Calculated properties

With PBEsol, we obtain for orthorhombic Ag$_{2}$S$_{3}$ (Fdd2, orthorhombic) a formation energy from the elements of 0.19 eV per atom. With MS-B86bl, we obtain for TiNbWN3 (P-6) a calculated E$_{g}$ of 0.00 eV. Calculations on La6Al2NO (Fm-3m) with r²SCAN yield a calculated E$_{g}$ of 0.00 eV. Calculations on La4Al2O (I4/mmm) (on the lattice of La4Ga2O) with r²SCAN yield a density of states within about 0.2 eV of the Fermi energy of 0.716 states/eV per atom. Calculations on tetragonal InGaN$_{2}$ (I$\bar{4}$2d, tetragonal) with GW (G₀W₀@r2SCAN) yield a calculated smallest valence-to-conduction band gap at the same k-point of 1.281 eV. In experiments on In0.5Ga0.5N (alloy, wurtzite, P63mc), the band gap is 1.75 eV (film, 295 K, optical absorption). Calculations on trigonal H$_{2}$Sb$_{2}$ZrO$_{6}$ (P$\bar{3}$m1, trigonal) with rVV10 (remark: doubtful: it relaxed to a cell whose proportions differ from the given one's by over 8%) yield a volume per atom of 15.4 Å³ per atom. With PBEsol, we obtain for trigonal CsYHgF$_{6}$ (P312, trigonal) (+1% uniaxial strain along [0001]) a volume per atom of 22.3 Å³ per atom. With optPBE-vdW, we obtain for W2S3Te (Pm) a directional harmonic mean hole mass ⟨1/m$_{h}$*⟩⁻¹ of 0.974 m_e.